monoclinic ordered Rb<sub>0.5</sub>Na<sub>0.5</sub>InBr<sub>2</sub> [No. 10] by r2SCAN meta-GGA → calculated smallest direct gap 2.583 eV
Pb2Hg4Se3S3 [P1], +2% biaxial strain in the (001) plane by DD-r2SCANH → calculated smallest direct gap 2.230 eV
K2GaScO4 [P2/m] by HSE06 hybrid DFT → calculated smallest direct gap 4.942 eV
2H-MoTe<sub>2</sub>, +2.25% [1-100] uniaxial strain by HSE12s → calculated smallest direct gap 1.203 eV; vs observed: MoTe2 (P63/mmc): smallest direct gap 1.06 eV (roughly, as the A exciton's energy, at an unstated temperature, by spectroscopic ellipsometry, on exfoliated multilayer flakes)
Ba4AsSe2F [P2/m] by DSH → calculated smallest direct gap 1.836 eV
2H-SiC, shear strain of +3% between the [1-100] and [11-20] directions by HSE06 hybrid DFT → calculated smallest direct gap 5.030 eV; vs observed: unstrained SiC (3C, F-43m): smallest direct gap 6.0 eV (298 K)
tetragonal ordered MgSn<sub>0.5</sub>Si<sub>0.5</sub>As<sub>2</sub> [No. 82] by DFT (PBEsol) → calculated smallest direct gap 1.035 eV
tetragonal In<sub>2</sub>BP<sub>3</sub> [No. 119] by HSE06 hybrid DFT → calculated smallest direct gap 1.089 eV
Al3PSb2 [Imm2] by HSE06 hybrid DFT → calculated smallest direct gap 1.476 eV
cubic PdFr<sub>2</sub>H<sub>6</sub> [No. 225], under 4 GPa by HSE06 hybrid DFT → calculated smallest direct gap 4.118 eV
hexagonal delafossite CuScO<sub>2</sub>, shear strain of +3.38% between the [0001] and [11-20] directions by HSE06 hybrid DFT → calculated smallest direct gap 3.774 eV; vs observed: unstrained CuScO2 (3-layer polytype, R-3m): optical gap 3.88 eV (powder, UV-vis absorption spectra)
rhombohedral AlGa<sub>3</sub>In<sub>3</sub>As<sub>7</sub> [No. 160], lattice fixed to that of In<sub>3</sub>Ga<sub>3</sub>AlP<sub>7</sub> by DFT (PBEsol) → calculated smallest direct gap 0.451 eV